Task: estimate the PBEsol result for ZnSc2In in Cmcm (remark: doubtful: the cells may differ in a second way, such as a distortion that only some of them made, so their differences needn't come from the stated change).
Answer: DOS within ~0.2 eV of E_F 0.807 states/eV per atom

Task: estimate the HISS result for CuZn₂ in No. 129 (biaxially strained by -2.4% in the (001) plane).
Answer: DOS within ~0.2 eV of E_F 0.170 states/eV per atom, strain-induced change in total energy 2.173 meV atom⁻¹ and mean in-plane stress (negative in compression) -1.813 GPa

Task: estimate the r2SCAN+SOC result for SnGaTi₄ in No. 187 (biaxially strained by -3% in the (112̄0) plane).
Answer: DOS within ~0.2 eV of E_F 0.886 states/eV per atom, strain-induced change in total energy 25.20 meV atom⁻¹ and mean in-plane stress (negative in compression) -8.430 GPa

Task: estimate the PBEsol result for SnTi₂ in No. 139 (using the Hf₂Sn cell parameters).
Answer: DOS within ~0.2 eV of E_F 1.317 states/eV per atom and Fermi velocity averaged over the Fermi surface 1.726 10⁵ m/s

Task: estimate the r2SCAN+rVV10 result for AgRuNb₂ in No. 123 (using the Nb₂RuNi cell parameters).
Answer: DOS within ~0.2 eV of E_F 0.714 states/eV per atom and Fermi velocity averaged over the Fermi surface 5.469 10⁵ m/s

Task: estimate the rMS-RPBEl result for RhPt in No. 59.
Answer: DOS within ~0.2 eV of E_F 1.562 states/eV per atom and Fermi velocity averaged over the Fermi surface 3.511 10⁵ m/s

Q: What does vdW-DF-cx give for AlCoBa₂ in No. 160 (using the Ba₂CoGa cell parameters)?
A: The DOS within ~0.2 eV of E_F is 0.954 states/eV per atom and the Fermi velocity averaged over the Fermi surface is 2.439 10⁵ m/s.

Task: estimate the rVV10 result for NiAsTe in P3m1.
Answer: DOS within ~0.2 eV of E_F 0.450 states/eV per atom and Fermi velocity averaged over the Fermi surface 6.827 10⁵ m/s

Task: estimate the r2SCAN result for OsLaGe₃ in No. 107.
Answer: DOS within ~0.2 eV of E_F 0.370 states/eV per atom

Q: What does LDA+SOC give for Ca4AuGa in P4/mmm (on the lattice of Sr4AuGa)?
A: The DOS within ~0.2 eV of E_F is 0.807 states/eV per atom.

Q: What does SG4 give for GeB in No. 45?
A: The DOS within ~0.2 eV of E_F is 0.148 states/eV per atom.

Q: What does LDA give for GaPtZr in No. 194?
A: The DOS within ~0.2 eV of E_F is 0.599 states/eV per atom.

Q: What does HSE06 give for PtRu in No. 51 (using the RuRh cell parameters)?
A: The DOS within ~0.2 eV of E_F is 0.991 states/eV per atom and the Fermi velocity averaged over the Fermi surface is 3.909 10⁵ m/s.

Task: estimate the PBEsol+SOC result for CeCuGe in P63/mmc.
Answer: DOS within ~0.2 eV of E_F 2.667 states/eV per atom, maximum atom-resolved spin moment 0.646 μB and largest orbital moment magnitude on any atom 0.410 μB
Experiment gives it an ordered moment of 1.11 μB (for Ce, 1.5 K, neutron powder diffraction).

Q: What does AM05 give for SrMg5 in P6/mmm (on the lattice of SrIn5)?
A: The DOS within ~0.2 eV of E_F is 0.497 states/eV per atom.

Task: estimate the PBEsol result for ZrAlGa2 in P4/mmm (on the lattice of ZrZnGa2).
Answer: DOS within ~0.2 eV of E_F 0.436 states/eV per atom and Fermi velocity averaged over the Fermi surface 7.199 10⁵ m/s

Q: What does rVV10 give for CdPtSn2O6 in Cmmm?
A: The DOS within ~0.2 eV of E_F is 0.077 states/eV per atom.

Q: What does rev-vdW-DF2 give for Z phase (CrTaN) (biaxially strained by +0.5% in the (100) plane)?
A: The DOS within ~0.2 eV of E_F is 0.357 states/eV per atom, the strain-induced change in total energy is 0.847 meV atom⁻¹ and the mean in-plane stress (negative in compression) is 2.675 GPa.

Q: What does HSE06 give for CoB in No. 63 (shear strain of +1.12% between the [010] and [100] directions)?
A: The DOS within ~0.2 eV of E_F is 0.178 states/eV per atom, the Fermi velocity averaged over the Fermi surface is 4.639 10⁵ m/s, the strain-induced change in total energy is 0.539 meV atom⁻¹ and the τ is 2.048 GPa.

Q: What does LDA give for Ni₂LuCaAs₂ in No. 164?
A: The DOS within ~0.2 eV of E_F is 0.469 states/eV per atom.

Q: What does HSE06 give for Sc3ZnN in P63/m?
A: The DOS within ~0.2 eV of E_F is 0.171 states/eV per atom.

Task: estimate the r2SCAN result for InZnPdBa in No. 160.
Answer: DOS within ~0.2 eV of E_F 0.487 states/eV per atom and Fermi velocity averaged over the Fermi surface 5.107 10⁵ m/s

Q: What does SCAN+rVV10 give for CoSn2 in Fm-3m (-1% biaxial strain in the (001) plane)?
A: The DOS within ~0.2 eV of E_F is 0.530 states/eV per atom, the Fermi velocity averaged over the Fermi surface is 6.088 10⁵ m/s, the strain-induced change in total energy is 1.814 meV atom⁻¹ and the mean in-plane stress (negative in compression) is -2.076 GPa.

Q: What does LDA give for Ti3Te in Pm-3m?
A: The DOS within ~0.2 eV of E_F is 1.337 states/eV per atom, the Fermi velocity averaged over the Fermi surface is 2.670 10⁵ m/s and the ΔE relative to Pm3̄n is 75.45 meV atom⁻¹.